YCdIO6 [P-31c] by r2SCAN meta-GGA -> magnitude of e²qQ/h at the I site 24.7 MHz, highest-frequency I NQR line 7.40 MHz, main component Vzz of the EFG tensor at O 14.5 ×10²¹ V/m², η of the EFG at O 0.29, magnitude of e²qQ/h at the O site 8.99 MHz, highest-frequency O NQR line 2.66 MHz
MgNi₅Zn₄ [P4/mmm] by r2SCAN meta-GGA -> nearest-neighbour Ni–Zn distance 2.45 Å, nearest-neighbour Mg–Ni distance 2.64 Å
TiNb₅Sb₂ [P4̄m2] by r2SCAN meta-GGA -> main component Vzz of the EFG tensor at Ti -1.35 ×10²¹ V/m², η of the EFG at Ti 0.00, magnitude of e²qQ/h at the Ti site 8.07 MHz, highest-frequency Ti NQR line 1.73 MHz, main component Vzz of the EFG tensor at Sb -1.12 ×10²¹ V/m², η of the EFG at Sb 0.20
Na3AgH4 [Pmn21] by r2SCAN meta-GGA -> me* (DOS) 1.3 m_0, NC (300 K) 3.8e+19 cm^-3, energy distance from the lowest conduction band to the next 0.47 eV, hole effective mass mh* 1.2 m_0, valence-band density-of-states effective mass 1.9 m_0, VB effective density of states at 300 K 6.7e+19 cm^-3
Zr₂CrNi₉ [P4/mmm] by r2SCAN meta-GGA -> absorptive part of the interband relative permittivity at 3 eV 24, absorptive part of the interband relative permittivity at 5 eV 7.3
EuAsO₃ [P2₁/m] by r2SCAN meta-GGA -> net spin moment 1.24 μB per atom
ZrOSCl₆ [P2₁/c] by r2SCAN+rVV10 -> average volume per atom 27.7 A^3/atom
CaIrInSn [Amm2], 119Sn Mössbauer parameters by r2SCAN meta-GGA -> chemical isomer shift of tin relative to SnO₂ or CaSnO₃ 1.74 mm/s, Sn Mössbauer ΔEQ -1.07 mm/s, main component Vzz of the EFG tensor at Sn 12.7 ×10²¹ V/m², η of the EFG at Sn 0.35
orthorhombic BaNi₂P₄ by r2SCAN meta-GGA -> perceptual lightness L* 70, CIE a* 1, color parameter b* 2, chroma (C*ab) 2
thulium(III) telluride [Fddd] by r2SCAN+rVV10 -> rigidity modulus 26.1 GPa, Young's modulus (Y) 63.9 GPa, Poisson ratio 0.22, ρ 7.25 g/cm³, incompressibility K 38.4 GPa, universal anisotropy index A^U 0.26
SrPtSeO6 [P312] by r2SCAN meta-GGA -> dE_g/dP 28.6 meV/GPa, calculated band gap volume deformation potential -3.07 eV, calculated rate of change of the minimum vertical gap with the natural logarithm of volume -3.30 eV, incompressibility K 107 GPa
C₁₆H₂₀N₂O [C2] by r2SCAN+rVV10 shifted to the HSE06 gap -> energy at which direct absorption first reaches 1 per micrometre 4.86 eV, calculated absorption onset energy minus bandgap 0.36 eV, energy at which direct absorption first reaches 10 per micrometre 5.41 eV, α at 589 nm (direct transitions only) 0.00 per μm, ideal PCE at 0.5 μm absorber thickness (direct transitions only) 0.0 %
Ca₂InBiSb [P2₁/m] by r2SCAN+rVV10 -> average Bader volume of Ca 15.7 Å³, average Bader volume of In 27.4 Å³, average Bader volume of Bi 44.1 Å³, average Bader volume of Sb 50.3 Å³
barium hexafluorostannate [Fm3̄m] by r2SCAN meta-GGA -> elastic stiffness C11 112 GPa, elastic stiffness C12 9.1 GPa, elastic stiffness C44 3.9 GPa
AgHgSI [P2₁2₁2₁] by r2SCAN+rVV10 -> 5p-projected electron count per I site in the occupied bands 5.6, band center ε_5p − E_VBM of occupied I states -1.76 eV
BaB₄O₆F₂ [Cc] by r2SCAN meta-GGA -> E_above_hull 27 meV atom⁻¹, crystal binding energy relative to isolated atoms 6.44 eV/atom, ρ 2.71 g/cm³
CsCN₃O₆ [P2₁/c] by r2SCAN meta-GGA -> average QTAIM charge of Cs 0.94 e, average QTAIM charge of C 1.19 e, average QTAIM charge of N 0.31 e, average QTAIM charge of O -0.51 e
Sr₂FePtO₆ [P2₁/c] by HSE06 hybrid DFT -> calculated Eg (direct) 0.68 eV
Nb₃Ru₃Ge₂Si [P31m] by r2SCAN meta-GGA -> rigidity modulus 104 GPa, Young's modulus (Y) 271 GPa, Poisson ratio 0.30, ρ 9.19 g/cm³, incompressibility K 224 GPa, universal anisotropy index A^U 0.17
TlPb₂InBr₆ [R3] by r2SCAN shifted to the HSE06 gap+SOC -> calculated absorption onset energy minus bandgap 0.25 eV, energy at which direct absorption first reaches 10 per micrometre 3.17 eV, α at 589 nm (direct transitions only) 0.00 per μm, ideal PCE at 0.5 μm absorber thickness (direct transitions only) 10.1 %
Li4MgPt2Al [P-4m2] by r2SCAN meta-GGA -> unscreened Drude plasma frequency ħω_p 5.66 eV, minimum Drude plasma frequency over polarization directions 5.07 eV, energy of the lowest-lying plasmon 7.43 eV, localized surface plasmon resonance quality factor −ε1/ε2 at 633 nm 1.4, solar absorptance αs (opaque) 24 %, VLT (10 nm film) 39 %
La₆BiSb₂Se₃ [C2/m] by r2SCAN+rVV10 -> elastic stiffness C44 68.2 GPa, elastic stiffness C55 27.7 GPa, elastic stiffness C66 24.9 GPa, elastic stiffness C15 20.4 GPa, elastic stiffness C25 -10.7 GPa, elastic stiffness C35 -8.1 GPa
RhPtCu6 [P4/mmm] by r2SCAN meta-GGA -> average Bader volume of Rh 15.6 Å³, average Bader volume of Pt 17.6 Å³, average Bader volume of Cu 10.9 Å³
Mg₃Au₄Ga₄ [Immm] by r2SCAN meta-GGA -> density of states at the Fermi level 0.31 per eV per atom
Y₄Rh [Pm] by r2SCAN meta-GGA -> Y 4d projected DOS at the Fermi level (states/eV per Y atom) 0.96, Rh 4d projected DOS at the Fermi level (states/eV per Rh atom) 0.23
MgRu2As2 [I4/mmm] by r2SCAN meta-GGA -> density of states at the Fermi level 0.32 per eV per atom
TiV3Se8 [R-3m] by r2SCAN+rVV10 -> average volume per atom 21.3 A^3/atom
BaSr2In2Sb4 [C2/m] by r2SCAN+rVV10 -> elastic stiffness C11 61.3 GPa, elastic stiffness C12 24.2 GPa, elastic stiffness C13 13.4 GPa, elastic stiffness C22 62.2 GPa, elastic stiffness C23 30.9 GPa, elastic stiffness C33 63.1 GPa
Ra₂YMoO₆ [Immm] by r2SCAN+U -> 4d-projected electron count per Y site in the occupied bands 1.3, band center ε_4d − E_VBM of occupied Y states -4.14 eV, 4d-projected electron count per Mo site in the occupied bands 3.5, band center ε_4d − E_VBM of occupied Mo states -4.90 eV, 2p-projected electron count per O site in the occupied bands 5.1, band center ε_2p − E_VBM of occupied O states -3.45 eV
Bi17W3O33 [P1] by HSE06 hybrid DFT -> calculated energy band gap 1.25 eV
brucite magnesium hydroxide [P3̄m1] by r2SCAN+rVV10 -> average volume per atom 7.8 A^3/atom; vs measured: volume 8.15 Å³/atom (diffraction)
BaPtGa₆ [P4/mmm] by r2SCAN meta-GGA -> main component Vzz of the EFG tensor at Ba 3.53 ×10²¹ V/m², η of the EFG at Ba 0.00, magnitude of e²qQ/h at the Ba site 20.2 MHz, highest-frequency Ba NQR line 10.1 MHz